Computed values

Experiment gives NaNbS2 (P63/mmc) a volume of 17.81 Å³/atom (diffraction).
Task: estimate the rVV10 result for NaNbS2 (P63/mmc).
Answer: volume 18 Å^3/atom

Task: estimate the DFT-PBEsol result for Co7Rh (C2/m) (under uniaxial strain of +2% in the [001] direction, other dimensions fixed).
Answer: mean nearest-neighbor separation 2.463 Å, d_min(Co–first shell) 2.424 Å and longest center-to-vertex distance in the Co coordination polyhedron 2.561 Å

When NZr (Fm-3m) is measured, the formation enthalpy is -368.4 kJ/mol, or -1.909 eV/atom (B1).
Q: What does vdW-DF give for rock-salt NZr (remark: doubtful: it includes the strain energy of another functional's geometry)?
A: The E_f is -1.9 eV/atom.

Task: estimate the MACE-MPA-0 (machine-learned potential) result for Al6NbTa (C2/m) (C2/m ordering, 83% unlike pairs).
Answer: volume 15 Å^3/atom

Task: estimate the DFT-PBE result for AgAuInPd3 (P3m1).
Answer: volume 17 Å^3/atom

Q: What does DFT-r2SCAN give for tetragonal Ba2CuO6Tl2?
A: The electronic density of states near the Fermi level (within about 0.4 eV) is 0.115 states/eV per atom.

Q: What does DFT-PBEsol give for CuSn4 (Ccce) (uniaxially strained by -1% along [010])?
A: The a-axis length is 6.303 Å, the b lattice parameter is 11.70 Å, the unit-cell edge length c is 6.298 Å, the calculated density is 7.698 g/cm^3, the mean nearest-neighbor separation is 2.751 Å and the d_min(Sn–first shell) is 2.751 Å.

Task: estimate the DFT (LDA) result for α-NiS (P6_3/mmc).
Answer: lowest optical-branch frequency at the BZ center (negative for an imaginary mode) 90.65 cm-1

Task: estimate the DFT-PBE result for monoclinic HfO2 (P21/c).
Answer: d_min(O–first shell) 2.054 Å and longest center-to-vertex distance in the O coordination polyhedron 2.268 Å

Experiment gives GaN (P63mc) a band gap of 3.4 eV (2H).
Q: What does DFT-r2SCAN give for hexagonal GaN?
A: The computed electronic band gap is 2.3 eV.

Experimentally, MoSe2 (R3m) has an optical gap of 1.54 eV (nanostructure, 1 layer, photoluminescence).
Task: estimate the HSE06@PBE result for 3R-MoSe2 ((0001) plane strained biaxially by +2%).
Answer: computed electronic band gap 1.1 eV

Q: What does DFT-PBEsol give for BaInP (I4_1md) (at 3 GPa)?
A: The volume is 27 Å^3/atom.

Task: estimate the PET-MAD-S 1.6+D3(BJ) (machine-learned potential) result for Si6GeC5 (P31m) (+1.5% uniaxial strain along [11-20]).
Answer: volume 12 Å^3/atom

Task: estimate the AM05 result for LuO3Y (P3m1) (uniaxially strained by +1.6% along [0001]).
Answer: computed smallest direct gap 4.456 eV

Task: estimate the vdW-DF-cx result for spinel LiNbO4Zn (uniaxially strained by +0.8% along [001]).
Answer: computed smallest direct gap 3.003 eV

Q: What does PBE+U give for HgMnSbO4 (P4322)?
A: The E_f is -1.4 eV/atom.

Task: estimate the r²SCAN+rVV10 result for NaS2 (P-3m1).
Answer: electronic density of states near the Fermi level (within about 0.2 eV) 0.777 states/eV per atom and avg. Fermi velocity vF 3.627 10⁵ m/s

Measurements on STi (R-3m) find a volume of 14.86 Å³/atom (diffraction).
Q: What does PET-OMat-S (machine-learned potential) give for STi (R-3m)?
A: The volume is 15 Å^3/atom.

Q: What does PET-OMAD-S (machine-learned potential) give for TiTe2 (Fd-3m) (on the lattice of SnTe2)?
A: The lowest optical-branch frequency at the BZ center (negative for an imaginary mode) is 55.50 cm-1.

Task: estimate the rev-vdW-DF2 result for CuGaO2 (Cmc2_1).
Answer: E_f -1.2 eV/atom

Task: estimate the DFT-PBEsol result for a 2D sheet of GeSSe (remark: without LO-TO splitting).
Answer: highest Γ-point phonon frequency 362 cm-1

Task: estimate the DFT-r2SCAN result for 4H-CGe ((0001) plane strained biaxially by +2%).
Answer: strain perpendicular to the (0001) plane -0.393 %

Q: What does PBE+U give for Co2CsF8K (P4/nmm)?
A: The volume is 16 Å^3/atom.

Task: estimate the DFT-HSE06 result for a sheet of MgAl2H8 (+1.5% biaxial strain in its plane).
Answer: computed electronic band gap 5.8 eV

Task: estimate the DFT-HSE06 result for Ge11Si4Sn (Pm).
Answer: computed electronic band gap 0.7 eV

Task: estimate the DFT-PBE result for Na3Li2F5 (R-3m) (+1.5% uniaxial strain along [0001]).
Answer: average electron effective mass 0.67 mₑ

Measurements on O2Zr (P42/nmc) at ambient pressure find a volume of 11.13 Å³/atom (diffraction).
Q: What does PET-MAD-S 1.6 (machine-learned potential) give for t-O2Zr (at 8 GPa)?
A: The volume is 11 Å^3/atom.

Task: estimate the DFT-PBEsol result for AgLiCaS2 (I-4m2).
Answer: lowest optical-branch frequency at the BZ center (negative for an imaginary mode) -93.74 cm-1

Q: What does DFT-PBE give for AsFeO4 (Cmcm) (remark: doubtful: the average over energy may be far from the value at the Fermi level itself, and can even change the other way)?
A: The electronic density of states near the Fermi level (within about 0.4 eV) is 0.249 states/eV per atom and the spin polarization ratio near the Fermi energy is -7.13 %.

Q: What does DFT-PBE give for MgO4Zn3 (Pm) (at 6 GPa)?
A: The longest center-to-vertex distance in the O coordination polyhedron is 1.993 Å and the volume change is -4.253 %.

Task: estimate the DFT-PBE result for GeSi3TaTi3 (Pm).
Answer: volume 15 Å^3/atom

Q: What does SevenNet-l3i5 (machine-learned potential) give for Co3PtSi4 (R3)?
A: The bulk modulus B is 228 GPa.